Relaxed structures from a DFT study of Li on W's site in WSe2 (P63/mmc)

They can include metastable forms and reference structures, such as a clean host or a free molecule. Learned potentials proposed many of the starting structures, and made any amorphous part.

A periodic cell (LiSe36W17, charge -5), relaxed in HSE06 with forces of up to 0.26 eV/Å left:
54
Lattice="9.9001 0 0 4.95 8.5737 0 0 0 13.1509" pbc="T T T"
Se 1.685 0.923 1.646
Se 4.977 0.941 1.582
Se 8.217 0.933 1.615
Se 6.606 3.812 1.636
Se 9.889 3.857 1.635
Se 4.954 6.679 1.64
Se 8.273 6.677 1.615
Se 11.548 6.693 1.586
Se 3.26 3.788 1.659
W 3.365 1.826 3.271
W 6.538 1.899 3.272
Li 9.885 1.907 3.274
W 4.941 4.759 3.272
W 8.242 4.811 3.27
W 11.512 4.849 3.272
W 6.649 7.589 3.273
W 9.919 7.631 3.271
W 13.158 7.57 3.272
Se 1.692 0.919 4.904
Se 8.216 0.931 4.93
Se 3.26 3.787 4.885
Se 6.607 3.812 4.906
Se 9.89 3.856 4.909
Se 4.954 6.679 4.904
Se 8.274 6.676 4.928
Se 4.977 0.939 4.961
Se 11.548 6.693 4.956
Se 3.298 1.924 8.206
Se 6.606 1.903 8.194
Se 9.944 1.924 8.247
Se 4.954 4.761 8.185
Se 8.22 4.764 8.159
Se 11.555 4.773 8.186
Se 6.591 7.57 8.151
Se 9.884 7.62 8.213
Se 13.201 7.626 8.199
W 1.717 0.838 9.85
W 4.951 0.976 9.85
W 8.254 0.961 9.85
W 6.602 3.822 9.85
W 3.317 3.854 9.85
W 9.87 3.919 9.85
W 8.201 6.632 9.85
W 4.967 6.652 9.85
W 11.558 6.657 9.849
Se 3.296 1.921 11.495
Se 6.607 1.903 11.505
Se 9.945 1.923 11.452
Se 4.954 4.761 11.514
Se 8.218 4.764 11.539
Se 11.557 4.774 11.512
Se 6.592 7.572 11.55
Se 9.885 7.617 11.487
Se 13.201 7.625 11.5
